DFT results

Cs2MoI6 (P-3m1), keeping the Cs2UI6 lattice; PBEsol+SOC; density of states within about 0.2 eV of the Fermi energy 0.577 states/eV per atom; largest atomic spin magnetic moment 1.706 μ_B; highest atom-resolved orbital moment mL in absolute value 0.094 μ_B
Au2Cu7Sn3 (P3m1); r²SCAN (remark: doubtful: it includes the strain energy of another functional's geometry); formation enthalpy 0.07 eV/atom
CoPtCu2Al4 (P4mm); r²SCAN (remark: doubtful: it relaxed to a cell whose proportions differ from the given one's by over 8%); bulk elastic modulus 158 GPa
bcc Ar (Im-3m); CHGNet 0.3.0+D3(BJ) (machine-learned potential); volume 37.7 A^3/atom
C3Si (Pmma), +4.5% biaxial strain in the (001) plane; r²SCAN; ΔE vs. the undeformed cell 58.14 meV per atom; average in-plane stress (tensile positive) 24.06 GPa
BaCaHf2O6 (P4/mmm); v2-sregTM; theoretical lowest direct bandgap 3.889 eV
Ag2HgGeSe3Te (Cm); r²SCAN; formation enthalpy -0.21 eV/atom
Pd2AuBi4 (R-3m), external pressure of 3 GPa; MACE-MPA-0 (machine-learned potential); volume 24.7 A^3/atom
Cu3AgO4 (P2); GGA-PBEsol; formation enthalpy -0.47 eV/atom
UMn2Ge2 (I4/mmm); r²SCAN (remark: doubtful); volume 18.5 A^3/atom; vs experimental value: volume 17.12 Å³/atom (diffraction)
KLiCrO4 (I-4), +2% biaxial strain in (001), no Poisson relaxation; HSE; electron effective mass m* 3.84 m_e
Hf2Al2C (R-3m); GGA-PBEsol; lowest Γ-point phonon frequency excluding acoustic modes (imaginary reported as negative) 90.92 1/cm